With GGA-PBEsol, we obtain for HfTa3O8 [P4/mmm] (remark: doubtful) a density of states within about 0.4 eV of the Fermi energy of 0.740 states/eV per atom.
Calculations on LaB₁₂Pb [P4/mmm] ((001)-plane biaxial strain: -2%) with PET-MAD-S 1.6 (machine-learned potential) yield a total energy per atom referenced to zero strain of 9.979 meV per atom and a half-trace of the in-plane stress tensor (compression negative) of -7.828 GPa.
With PBE+D3(BJ), we obtain for 2H-SnS2 [P-3m1] (-1.6% biaxial strain in the (0001) plane) a calculated band gap Eg of 1.37 eV. Measurements on unstrained SnS2 (P-3m1) find a band gap of 2.17 eV.
Calculations on ordered Sn₀.₅Ge₀.₅ [P6₃mc] ((112̄0)-plane biaxial strain: -1.2%) with GFN1-xTB (tight binding) yield a total energy per atom referenced to zero strain of 2.548 meV per atom and a half-trace of the in-plane stress tensor (compression negative) of -1.234 GPa.
With GGA-PBE, we obtain for Cr [I4̄3m] a density of states within about 0.4 eV of the Fermi energy of 1.312 states/eV per atom and a spin polarization near the Fermi level of 0.49 %.
Calculations on In₂AlAs₂Sb [Imm2] (uniaxial strain ε = +1% along [001]) with PBE+D3 yield a calculated band gap Eg of 0.00 eV.
Calculations on a 2D sheet of ordered W₀.₅Mo₀.₅S₂ with GGA-PBEsol yield a lattice parameter a of 3.144 Å, a unit-cell parameter b of 5.445 Å, an average nearest-neighbor distance of 2.394 Å, a thickness between the outermost atoms of 3.127 Å, a smallest first-neighbour distance of molybdenum of 2.394 Å and a distance from Mo to its farthest first-shell neighbor of 2.399 Å.
With optB88-vdW, we obtain for ordered In₀.₅Ga₀.₅Sb₀.₂₅As₀.₇₅ [R3m] a calculated band gap Eg of 0.00 eV.
Calculations on ordered Sn₀.₆Si₀.₄ [R3m] with GGA-PBEsol yield a crystal density of 4.816 g cm⁻³, an average nearest-neighbor distance of 2.568 Å, a lattice parameter a of 4.312 Å, a lattice constant c of 52.96 Å and an average Sn-site bond length (4 nearest neighbors) of 2.684 Å.
With GGA-PBEsol, we obtain for V₆GaAl₅ [C2/m] an average V-site bond length (12 nearest neighbors) of 2.698 Å.
Calculations on BaAlSn [P6̄m2] with PET-MAD-S 1.6 (machine-learned potential) (remark: without LO-TO splitting) yield a highest optical phonon frequency at Γ of 295 cm^-1.
With rev-vdW-DF2, we obtain for ordered In₀.₅Ga₀.₅N [Pmmn] an average volume per atom of 13.2 Å^3/atom.
Calculations on ε-Bi₂O₃ [Pccn] with GGA-PBEsol yield a unit-cell parameter b of 12.64 Å, a lattice constant c of 5.596 Å, a crystal density of 8.868 g cm⁻³, an average nearest-neighbor distance of 2.129 Å, a smallest first-neighbour distance of bismuth of 2.111 Å and a distance from Bi to its farthest first-shell neighbor of 2.523 Å. In experiments on it, a = 4.955, b = 12.73, c = 5.585 Å (293 K, diffraction, on the paper's own axes). In experiments on Bi2O3 (α (bismite), P21/c), the density is 9.371 g/cm³ (298 K, X-ray density).
With GGA-PBE, we obtain for Mg₆HgTe₇ [R3m] a crystal density of 4.225 g cm⁻³, an average nearest-neighbor distance of 2.823 Å, a lattice parameter a of 4.622 Å, a lattice constant c of 78.99 Å and an average Mg-site bond length (4 nearest neighbors) of 2.822 Å.
Calculations on a 2D sheet of BiSbTe₃ (strained +3% along both in-plane axes) with HSE06 hybrid DFT (remark: doubtful) yield an IP of 5.65 eV.
Calculations on Hf2Si4C5 [R-3m] with rev-vdW-DF2 yield a density of states within about 0.4 eV of the Fermi energy of 0.195 states/eV per atom.
Calculations on CuZnAsF [P3m1] (at 6 GPa) with r2SCAN meta-GGA yield a calculated band gap Eg of 0.00 eV.
With r2SCAN meta-GGA, we obtain for InSn [Cmme] ((100)-plane biaxial strain: -1.5%) a density of states within about 0.2 eV of the Fermi energy of 0.470 states/eV per atom and a mean carrier speed at the Fermi energy of 10.63 10⁵ m/s.
Calculations on Sc₂La [Fd3̄m] with GGA-PBE yield a lowest zone-center optical phonon frequency (negative if imaginary) of -122.4 cm^-1.
With PBE+D3(BJ), we obtain for NbSSe [P3̄m1] a density of states within about 0.2 eV of the Fermi energy of 0.884 states/eV per atom, an elastic stiffness constant C11 of 163.4 GPa, an elastic stiffness constant C12 of 55.00 GPa, an elastic stiffness constant C13 of 16.25 GPa, an elastic stiffness constant C33 of 58.58 GPa and an elastic stiffness constant C44 of -8.90 GPa.
Calculations on HfTi₂V₂N₅ [Immm] (strained +1.5% in shear between [100] and [001]) with r2SCAN meta-GGA yield a density of states within about 0.2 eV of the Fermi energy of 0.626 states/eV per atom.
With GGA-PBEsol, we obtain for Pt₄Pd [C2/m] ((001)-plane biaxial strain: -0.5%) a distance from Pt to its farthest first-shell neighbor of 2.781 Å and an ε⊥ (normal to the (001) plane) of 0.668 %.
With r²SCAN+D4, we obtain for Al₄SbN₃ [Cm] (lattice parameters set to Al₄AsN₃ values) a calculated band gap Eg of 0.00 eV.
With GGA-PBE, we obtain for K₂Te₃ [Pnma] ((001)-plane biaxial strain: +1.5%) a total energy per atom referenced to zero strain of 1.348 meV per atom and a half-trace of the in-plane stress tensor (compression negative) of 0.357 GPa.
Calculations on In₂B₄N₃P₃ [P3m1] with r²SCAN+rVV10 (remark: doubtful: the cells may differ in a second way, such as a distortion that only some of them made, so their differences needn't come from the stated change) yield a density of states within about 0.4 eV of the Fermi energy of 0.256 states/eV per atom.
Calculations on rhombohedral BiFeO3 [R3c] (at 20 GPa) with PBE0 yield a calculated smallest direct gap of 3.907 eV and a largest single-site spin moment (m_max) of 4.079 μB. In experiments on BiFeO3 (R3c), the ordered moment is 3.9 μB (for Fe, give or take 0.2, including the spin that spreads onto neighbouring oxygen, at 5 K, by inelastic neutron scattering, on a single crystal).
Calculations on Cs2LiSbI6 [Fm-3m] (-0.75% biaxial strain in the (001) plane) with SevenNet-0 (machine-learned potential) (remark: without LO-TO splitting) yield a highest optical phonon frequency at Γ of 163 cm^-1.
With EAM (force field), we obtain for Al [Fm3̄m] (I4/mmm before relaxation) a Hill-averaged shear modulus GH of 29.43 GPa, an isotropic Young's modulus in the Voigt–Reuss–Hill (VRH) scheme of 78.43 GPa, an elastic stiffness constant C11 of 112.7 GPa, an elastic stiffness constant C12 of 60.75 GPa, an elastic stiffness constant C44 of 32.00 GPa and an energy relative to fcc of 0.00 meV per atom. In the lab, Al (Fm-3m) shows a shear modulus of 25 GPa (fcc, 298 K), a Young's modulus of 72 GPa (fcc, 293 K), a C11 of 108.2 GPa (single crystal, 293 K, isothermal), a C12 of 61 GPa (fcc, single crystal, 298 K) and a C44 of 28 GPa (fcc, single crystal, 298 K).
With GGA-PBEsol, we obtain for TiNbCo₆ [P4/mmm] ((001)-plane biaxial strain: -0.75%) a calculated band gap Eg of 0.00 eV.
Calculations on a sheet of MoSSe with HSE06@PBE yield a calculated smallest direct gap of 2.268 eV.
With MACE-MPA-0 (machine-learned potential), we obtain for Fe₆CoPd₅ [P4/mmm] a lowest zone-center optical phonon frequency (negative if imaginary) of 81.07 cm^-1.
Calculations on LuPtSn [P6̄2m] ((0001)-plane biaxial strain: +3%) with r2SCAN meta-GGA yield an ε⊥ (normal to the (0001) plane) of -4.278 %.